Compound, Space group, Case, Method, Remark, Result
Yb2Hf3O8, P-1, (02-1) facet, r2SCAN, perhaps lowered by a distortion, surface energy γ 1.18 J/m^2
La2Ru3Al, R-3m, -, revTPSS, -, calculated bandgap energy 0.00 eV
ZnGaIO6, P312, -, r²SCAN+rVV10, -, bulk elastic modulus 210 GPa
Li3YGa2O6, P-31m, -, r²SCAN+rVV10, -, cell volume per atom 10.8 Å³ per atom
LiCu2SbS4, I-42m, (111) facet, r²SCAN+rVV10, may be polar, surface energy γ 0.57 J/m^2
LiBSe2, I-42d, -, "the study of doping limits (r²SCAN+rVV10, against HSE06's band edges)", -, E_CBM − E_pin for n-type doping 1.58 eV
BaSrPt2O6, P21/m, pH: 7, "a Pourbaix diagram (r²SCAN, with tabulated energies of ions and oxides)", -, "ΔG_pbx (pH 7, 1.23 V) 0.24 eV per atom; proportion of atoms other than O and H forming aqueous or gaseous species at 1.23 V and pH 7 50 %; volume ratio of oxygen-containing solid products to the parent phase at pH 7 and 1.23 V 0.4"
TiRuGe, Pnma, -, r2SCAN, -, bulk elastic modulus 179 GPa